Simulation summary

GW (G0W0 from r2SCAN) run on (010)-oriented Al2InN3 surface (Cc), 4.9-Å-thick slab finished: calculated bandgap = 2.63 eV
DFT-PBEsol run on (101)-oriented AsHf4Ir surface (P4/mcc), 4.2-Å-thick slab finished: calculated bandgap = 0.00 eV
N12-SX run on (100)-oriented Ba2CaS3 surface (Immm), 4.3-Å-thick slab finished: calculated bandgap = 3.08 eV
DFT-HSE06 run on (10-10)-oriented AlNb2V3 surface (P63/mmc), 8.4-Å-thick slab finished: calculated bandgap = 0.00 eV
DFT-HSE06 run on Al5BaZn2 (Immm) finished: calculated bandgap = 0.00 eV
HSE12 run on Zn2Cd2SSe2Te (Amm2) finished: calculated bandgap = 1.71 eV
HISS run on (101)-oriented O2Sc4Sn3Y2 surface (I4/mmm), 8.5-Å-thick slab finished: calculated bandgap = 0.00 eV
PBEsol+D3(BJ) run on Ba2GeTe4 (P21/m) finished: calculated bandgap = 0.54 eV
DFT-HSE06 run on V4CrMn3 (P4/mmm), (110) surface, 8.0 Å film finished: calculated bandgap = 0.00 eV
DFT-HSE06 run on (10-10)-oriented In2OTi6 surface (P-3m1), 5.1-Å-thick slab finished: calculated bandgap = 0.00 eV
HSE12 run on CdPb4SSe2Te2 (Cm) finished: calculated bandgap = 1.19 eV
HSE06@PBE run on CdS3Zn2 (Cmc21) finished: calculated bandgap = 2.84 eV
DFT-HSE06 run on (11-20)-oriented B3Ir surface (P63/mmc), 7.3-Å-thick slab finished: calculated bandgap = 0.00 eV
DFT-PBEsol run on Hf2N3V (P-3m1) (remark: doubtful) finished: calculated bandgap = 0.00 eV
DFT-HSE06 run on CuSi4Zr2 (Cmcm) finished: calculated bandgap = 0.00 eV
DFT-HSE06 run on (10-10)-oriented Ag3In2La surface (P63/mmc), 4.1-Å-thick slab finished: calculated bandgap = 0.00 eV
DFT-HSE06 run on AlO6TaZr (P42nm) finished: calculated bandgap = 4.47 eV
HISS run on (10-10)-oriented beta-O3Te surface, 5.7-Å-thick slab finished: calculated bandgap = 3.35 eV [lab value: bulk O3Te (VF3-type rhombohedral (phase I, beta-O3Te), R-3c): band gap = 3.25 eV (powder)]
DFT-r2SCAN run on (110)-oriented Ga4Ir3Pt surface (P4/mmm), 8.2-Å-thick slab finished: calculated bandgap = 0.00 eV
DFT-HSE06 run on (111)-oriented Ca6Mg2N surface (Fm-3m), 11.8-Å-thick slab finished: calculated bandgap = 0.00 eV
sX-LDA run on Ba4Pd2TeS (Imma) finished: calculated bandgap = 0.40 eV
DFT-r2SCAN run on Pt7Ag4 (C2/m), (001) surface, 20.1 Å film finished: calculated bandgap = 0.00 eV
PBEsol+DMFT run on Co3GeNiSi (Pmn21) finished: calculated bandgap = 0.00 eV
HSE12s run on (010)-oriented AlC4Nb2Ti surface (C2/m), 4.6-Å-thick slab finished: calculated bandgap = 0.00 eV
HISS run on Hf2N6ScZr3 (C2/m) finished: calculated bandgap = 0.00 eV
DFT-r2SCAN run on (010)-oriented Cd2S4SeZn3 surface (Imm2), 7.9-Å-thick slab finished: calculated bandgap = 1.98 eV
DFT-PBEsol run on (101)-oriented In5ScZr4 surface (P4/mmm), 9.3-Å-thick slab finished: calculated bandgap = 0.00 eV
PBEsol+DMFT run on LaMoO4 (I41/amd) finished: calculated bandgap = 0.00 eV
DFT-PBEsol run on Cs2Rh2NiS4, (110) film, about 8 Å thick (on the ordered crystal's own axes), with O for the outermost S finished: calculated bandgap = 0.00 eV
BLYP run on MoNb2TaW2, film, in (100) orientation,, film thickness ~10 Å, plane indexed on the ordered lattice, Al replacing the outermost Mo atoms finished: calculated bandgap = 0.00 eV
DFT (LDA) run on MgSc4Al5 (P4/mmm) finished: calculated bandgap = 0.00 eV
DFT-HSE06 run on LaCoPdP2 (P4/nmm), (110) surface, 4.1 Å film (remark: doubtful) finished: calculated bandgap = 0.20 eV